Simulation summary

Calculations on LuYO3 in #156 with an estimate of Ce³⁺'s light (r²SCAN+U ΔSCF and a learned potential's force constants, scaled to measurement) yield an estimated energy of Ce³⁺'s 5d-4f emission of 2.64 eV.
Calculations on Ca4NF5 in #10 with an estimate of Ce³⁺'s light (PBEsol ΔSCF and a learned potential's force constants, scaled to measurement) yield an estimated energy of Ce³⁺'s 5d-4f emission of 2.50 eV.
Calculations on Y4Al2O9 in P21/c with an estimate of Ce³⁺'s light (r²SCAN+U ΔSCF and a learned potential's force constants, scaled to measurement) yield an estimated energy of Ce³⁺'s 5d-4f emission of 2.96 eV.
Calculations on Cs4SrH6 in #167 with an estimate of Ce³⁺'s light (r²SCAN+U ΔSCF and a learned potential's force constants, scaled to measurement) yield an estimated energy of Ce³⁺'s 5d-4f emission of 1.85 eV.